PBE+D3(BJ) gives a 2D sheet of Hf2PS2Cl [Pm, No. 6] (2 layers) a mean distance to the nearest neighbour of 2.533 Å, a height between the outermost atoms of 8.789 Å and a mean spacing of the layers of 5.783 Å.

PBE+D3 predicts that a 2D sheet of Sb2S3 [Pnma, No. 62] (1 layer) has a cleavage energy of 0.5 J/m².

PET-OMAD-S (machine-learned potential) predicts that the D022 TiAl3(100) surface (7.6 Å film) has a surface energy of 1.9 J/m².

AM05 gives phosphorus on the sulfur site in LiScS2 [R-3m, No. 166] (1 in 26) (remark: doubtful: it includes the strain energy of another functional's geometry) a substitution energy of 3.3 eV.

DFT (LDA) predicts that a neutral Se vacancy in HfSSe [P-3m1] (24-atom cell, from the pure elements) (remark: doubtful: it includes the strain energy of another functional's geometry) has a formation energy of 3.7 eV.

DFT-PBE predicts that a neutral Sb vacancy (3-fold site) in a sheet of Sb2STe2 (35-atom cell) (remark: doubtful) has a net spin moment of the cell of 0.000 μB and a largest spin moment on one atom of 0.000 μB.

optB88-vdW predicts that TaSnS4 [P2/m, No. 10] has a bulk modulus of 38 GPa.

DFT-r2SCAN predicts that a 2D sheet of Fe2SSe (remark: doubtful) has a work function of 4.9 eV.

HSE06+D3(BJ) gives In substituting for Si in 3C-SiC [F-43m] (1 in 16) (remark: doubtful) a net spin moment of the cell of 1 μB.

EAM (force field) predicts that the FeNi2(001) surface [P2/m, No. 10] (6.0 Å film) has a surface energy of 1.7 J/m².

PET-OMat-S (machine-learned potential) predicts that the VF2(001) surface [P42/mnm, No. 136] (4.9 Å film) has a surface energy of 1.1 J/m².

WC gives B2 CoAl [Pm-3m] a density of states within about 0.2 eV of the Fermi level of 0.376 states/eV per atom.

PET-OMAD-S (machine-learned potential) predicts that In2GaSb3 [P3m1, No. 156] has a formation energy of -0.1 eV per atom.

DFT-PBE gives the Ag2In(11-20) surface [R-3m, No. 166] (7.8 Å film) a surface energy of 0.5 J/m².

DFT-PBE gives HfZrSe4 [I-4m2, No. 119] (remark: doubtful: it includes the strain energy of another functional's geometry) a formation energy of -1.2 eV per atom.

MS2 predicts that HfInC2 [P2/m, No. 10] (remark: doubtful: it includes the strain energy of another functional's geometry) has a formation energy of 0.4 eV per atom.

DFT-PBE predicts that the (0001) surface of SnGe [R-3m] (7.2 Å film, hydrogen-capped) has an ionization potential of 4.7 eV.

SevenNet-0 (machine-learned potential) predicts that the α-Ti2O3(0001) surface (9.3 Å film) has a surface energy of 1.1 J/m².

DFT-PBE gives a neutral vacancy on the germanium sublattice (site 1 of 2) in GeSiO4 [Cc, No. 9] (24-atom cell) a calculated widest gap near the Fermi level of 2.514 eV and a calculated gap between filled and empty levels of 0.495 eV.

MS2 predicts that the (11-20) surface of GeSi3 [R3m] (7.8 Å film, hydrogen-capped) has a calculated smallest direct gap of 1.647 eV.

DFT-PBEsol gives MnNiCo2Pd12 [I4/mmm] a net magnetic moment of 0.7 μB per atom.

DFT-PBE predicts that tellurium on the antimony site in Ga4PAs2Sb [R3m, No. 160] (1 in 4) (remark: doubtful: it includes the strain energy of another functional's geometry) has a substitution energy of 0.0 eV.

rev-vdW-DF2 predicts that a 2D sheet of Sn2SSe3 [P21/m, No. 11] (2 layers) has a hole mass (harmonic mean over directions) of 0.393 m_e.

PET-OMAD-S (machine-learned potential) predicts that neutral interstitial zinc in Zn4TeSe2S [P-42m, No. 111] (32-atom cell, from the pure elements) has a formation energy of 2.3 eV.

AM05 gives Ga substituting for Al in Ti4Al2CN [P-3m1] (25% Ga) a density of states within about 0.4 eV of the Fermi level of 0.412 states/eV per atom.

DFT-PBE predicts that NbN [I41md, No. 109] has a lattice constant a of 2.912 Å, a lattice constant c of 10.34 Å, a density of 8.104 g/cm³, a mean distance to the nearest neighbour of 2.225 Å and a mean distance from Nb to its 6 nearest neighbours of 2.240 Å. When NbN (phase not stated) is measured, the density is 8.4 g/cm³ (298 K).

PET-OMAD-S (machine-learned potential) predicts that hexagonal HfB2 has a bulk modulus of 226 GPa. In the lab, it shows a bulk modulus of 282 GPa (powder, radial X-ray diffraction under pressure).

DFT-PBE predicts that cadmium on the aluminum site (site 2 of 2) in InGaAl2O6 [R3, No. 146] (1 in 8) has a lattice constant a of 5.121 Å, a lattice constant c of 13.91 Å, a mean distance from the doped site to its 6 nearest neighbours of 2.243 Å and a change in volume per atom of 3.986 %.

HSE06@PBE gives a neutral Si-on-Ge antisite (site 2 of 2) in SiGe2N4 [P21/m] (28-atom cell) a calculated widest gap near the Fermi level of 4.271 eV and a calculated gap between filled and empty levels of 4.271 eV.

rVV10 predicts that a 2D sheet of MoSSe [Pnma, No. 62] (4 layers) has an ionization potential of 5.3 eV.

DFT-PBE predicts that Cd5ZnSSe5 [P3m1, No. 156] has a lattice constant a of 4.292 Å and a lattice constant c of 21.20 Å.

PBE+D3(BJ) gives a neutral vacancy on the tellurium sublattice (site 3 of 3) in Sb4SeTe5 [P-1, No. 2] (30-atom cell) a mean outward shift of the defect site's first shell of neighbours of -0.186 Å and a largest shift of a host atom of 0.272 Å.